Computed values

| formula | space group | experiment | functional | remark | formation energy per atom [eV per atom] |
|---|---|---|---|---|---|
| Fe2CoPtNi2 | #99 | - | r2SCAN+rVV10 | - | -0.07 |
| Pd5Mn | #65 | - | r2SCAN+rVV10 | - | -0.28 |
| LiIBr2 | #194 | - | r2SCAN | - | -1.01 |
| InNbO4 (indium niobate) | #88 | - | r2SCAN | - | -2.44 |
| Pb6GeSn5 | P3m1 | - | r2SCAN | - | 0.17 |
| Hf2SiN4 | P-3m1 | - | r2SCAN | - | -1.09 |
| Ba2SiS4 (barium thiosilicate) | #40 | - | PBEsol+D3 | doubtful: it includes the strain energy of another functional's geometry | -1.69 |
| SrRuHgH6 | #160 | - | r2SCAN+D3(BJ)+SOC | - | -0.26 |
| Zr2AlN | #166 | - | HSE06 | - | -1.14 |
| MgHg4S5 | I-4m2 | - | r2SCAN+D3(BJ) | - | -0.55 |
| AlMo7 | #123 | - | HSE06 | - | 0.00 |
| AlB2-type calcium disilicide | - | CaSi2 (6-layer polytype, R-3m): formation enthalpy -113.4 kJ/mol (powder, 298 K, Knudsen effusion mass spectrometry and microbalance) | HSE06 | doubtful: it includes the strain energy of another functional's geometry | -0.25 |
| YSbV2O8 | I-4m2 | - | LDA | - | -2.69 |
| ordered K0.5Cs0.5AlSi | #99 | - | r2SCAN | - | -0.13 |
| Ca4Pt2FeNiN2 | I4/mmm | - | MACE-MPA-0 (machine-learned potential) | - | -0.72 |
| ZnMn2SnO6 | #146 | - | r2SCAN | - | -1.87 |